Simulation summary

We ran GGA-PBEsol on lanthanum orthoferrite in Imma, orthorhombic and found that its largest spin moment on one atom is 3.599 μB. Measurements on LaFeO3 (Pnma) find an ordered moment of 4.65 μB (for Fe, 43 K, neutron powder diffraction). We ran r²SCAN on Ag4Pd7 in C2/m, monoclinic and found that its density is 11.29 g/cm³, its mean distance to the nearest neighbour is 2.781 Å, its lattice constant a is 18.46 Å, its lattice constant b is 2.798 Å, its lattice constant c is 6.902 Å and its β of the conventional cell is 103.9 °. We ran r2SCAN+D3(BJ) on C2H12Al2N2 in P21/c, monoclinic and found that its density is 1.157 g/cm³, its mean distance to the nearest neighbour is 1.242 Å, its lattice constant a is 4.859 Å, its lattice constant b is 7.008 Å and its mean distance from the Al site to its 2 nearest neighbours is 1.611 Å. We ran BEEF-vdW on BiSb5Te9 in P3m1, trigonal (remark: doubtful: the gap is so narrow that the bands may be inverted) and found that its mean electron effective mass is 0.11 m_e. When MoTa4Si3C8 in P3m1, trigonal is calculated with GGA-PBEsol, the density of states within about 0.4 eV of the Fermi level is 0.424 states/eV per atom. We ran MS0 on PtMo in Pmma, orthorhombic and found that its volume is 14.8 Å³/atom. We ran MACE-MPA-0 (machine-learned potential) on Ta6WMo5 in Immm and found that its lowest optical phonon at the zone centre (negative if imaginary) is 111.6 cm⁻¹. When sodium dimolybdate in P-1, triclinic is calculated with HSE06, the bulk modulus is 41 GPa. We ran GFN1-xTB (tight binding) on TiSi4C5 in R3m (+1% uniaxial strain along [1-100]) and found that its hole mass (harmonic mean over directions) is 1.316 m_e, its energy relative to the unstrained cell is 1.053 meV/atom and its uniaxial stress, positive in tension is 2.993 GPa. We ran r²SCAN on Ba2In2O5 in Ima2 (+0.5% biaxial strain in the (001) plane) and found that its lattice constant a is 16.79 Å, its lattice constant b is 6.177 Å, its lattice constant c is 5.964 Å, its density is 6.274 g/cm³, its mean distance to the nearest neighbour is 2.222 Å and its shortest distance from O to its first shell of neighbours is 2.051 Å. Measurements on Ba2In2O5 (Ima2) find a = 16.754, b = 6.105, c = 5.973 Å (diffraction, on the paper's own axes). When Cu6Ni in R-3m, rhombohedral is calculated with GFN1-xTB (tight binding), the lowest optical phonon at the zone centre (negative if imaginary) is 57.36 cm⁻¹. When Cd2Zn3S3Se2 in R3m is calculated with SevenNet-l3i5 (machine-learned potential), the bulk modulus is 57 GPa. We ran r²SCAN on FeZrC2 in P4/nmm, tetragonal (remark: without LO-TO splitting) and found that its highest zone-center phonon frequency is 1014 cm-1. We ran WC on Pb2ZnTcO6 in I4/m (remark: doubtful: it includes the strain energy of another functional's geometry) and found that its formation energy is -1.41 eV/atom. When NbSr2N3 in C2/c, monoclinic (+2% biaxial strain in the (001) plane) is calculated with M08-HX, the calculated smallest direct gap is 5.745 eV. When Hf7SiC2N2 in Pmm2, orthorhombic is calculated with r²SCAN, the density is 11.85 g/cm³, the mean distance to the nearest neighbour is 2.171 Å, the lattice constant a is 3.221 Å, the lattice constant b is 7.538 Å, the lattice constant c is 7.674 Å and the mean distance from the Si site to its 3 nearest neighbours is 2.254 Å. When CuAu-ordered copper indium sulfide in P-4m2, tetragonal (+1.6% biaxial strain in the (001) plane, other dimensions held) is calculated with r²SCAN, the energy relative to the unstrained cell is 4.871 meV/atom and the mean in-plane stress, positive in tension is 2.425 GPa. When C18H8B2N4O4 in P-1, triclinic is calculated with LDA (remark: doubtful), the mean electron effective mass is 2.42 m_e. We ran r2SCAN+D3(BJ) on In2Ga4SeS5 in Cm and found that its volume is 23.7 Å³/atom. We ran GGA-PBEsol on Bi2Mg4N in I4/mmm, tetragonal and found that its volume is 20.2 Å³/atom. When Sc4IrAg2Zn in R-3m is calculated with GGA-PBEsol, the volume is 18.2 Å³/atom. We ran SevenNet-0 (machine-learned potential) on Al2Ga3N4As in Cm, monoclinic and found that its volume is 13.2 Å³/atom. When Ba2AgAuIn in Pmmm is calculated with PET-MAD-S 1.6 (machine-learned potential), the volume is 31.3 Å³/atom. When AgYSe2 in P-421m, tetragonal is calculated with GGA-PBEsol, the elastic constant C13 is 43.85 GPa, the elastic constant C33 is 76.38 GPa, the elastic constant C44 is 30.23 GPa, the Poisson's ratio (Hill average) is 0.288, the longitudinal speed of sound in a polycrystal is 3.908 km/s and the transverse speed of sound in a polycrystal is 2.131 km/s.